crystal	symmetry	system	experiment	functional	volume [Å³/atom]
WCo4Ir4	Cm	-	-	PBEsol	12.5
monoclinic InB5P3As3	#8	-	-	r2SCAN	14.6
rhombohedral Al4ZnMgSe8	#160	-	-	r2SCAN	21.9
monoclinic Al2Ga3As4Sb	#8	-	-	PBEsol	23.9
cubic MoSrS3	#221	at 6 GPa	-	MACE-MPA-0 (machine-learned potential)	20.5
cubic NiCr3	#223	+1% biaxial strain in the (001) plane	-	MEAM (force field)	12.3
tetragonal Nb3Ge2	#127	-	-	PET-OMat-S (machine-learned potential)	17.0
tetragonal MnNaAsO4	#82	spins parallel	MnNaAsO4 (Pnma): volume 12.76 Å³/atom (diffraction)	r2SCAN	15.6
monoclinic RhCrV2Ta2	#8	-	-	PBEsol	14.4
monoclinic Sn6CSe2	#12	-	-	TM	23.3
orthorhombic Al5NiWTa	#25	-	-	MACE-MPA-0 (machine-learned potential)	14.6
HgInAs	C2/m	-1.2% uniaxial strain along [001]	-	PBEsol	23.3